Simulation summary

DFT-PBE run on CdZnTe₂ (P3m1), (11-20) surface, 9.0 Å thick finished: ionisation energy = 5.4 eV
DFT (r2SCAN) run on TaWMo (I4mm), niobium-for-tantalum substitution (Nb_Ta), 1-in-9 replacement finished: mean density of states in a window of roughly ±0.4 eV centred on EF = 0.407 states/eV per atom
DFT-PBE run on AlBAs₂ (P-4m2), silicon-for-boron substitution (Si_B), 6.25% Si substitution finished: lattice parameter a = 3.714 angstrom, c = 5.459 angstrom, average distance from the dopant site to its 4 nearest neighbors = 2.432 angstrom, ΔV_atom/V_atom = 1.563 %
DFT-PBEsol run on Ti₄AlN₅ (R-3m) finished: mean density of states in a window of roughly ±0.4 eV centred on EF = 0.320 states/eV per atom
r2SCAN+rVV10 run on TiMo₃N₂ (Imm2) (remark: doubtful: it includes the strain energy of another functional's geometry) finished: ΔHf = -0.7 eV atom⁻¹
DFT (LDA) run on MgO (P4₂/mnm) finished: electron effective mass m* = 0.36 m_0
DFT (r2SCAN) run on RuNi (R-3m), (10-10) surface, 4.5 Å film finished: mean density of states in a window of roughly ±0.2 eV centred on EF = 1.884 states/eV per atom
HSE06@PBE run on rhombohedral GeSe, (11-20) surface, 3.9 Å thick finished: ionisation energy = 5.3 eV [experimental value: GeSe (orthorhombic (GeS-type, Pnma)): ionisation energy 5.47 eV (photoemission)]
DFT-PBE run on HfTi₃N₂ (Amm2), (010) surface, 7.0 Å thick finished: mean density of states in a window of roughly ±0.2 eV centred on EF = 0.823 states/eV per atom
PBE+D3(BJ) run on BiTeI (P3m1), two-dimensional structure, 1L finished: direction-averaged hole mass mh (harmonic mean) = 0.788 m_0
WC run on SrSn₂Pb (P4/mmm) finished: highest phonon frequency at q = 0 for the cell used in the calculation = 142.9 1/cm
DFT-PBE run on LiMg (Amm2), neutral Li vacancy, under -1.5% of biaxial strain in the (10-10) plane, 32-atom cell finished: mean density of states in a window of roughly ±0.4 eV centred on EF = 0.454 states/eV per atom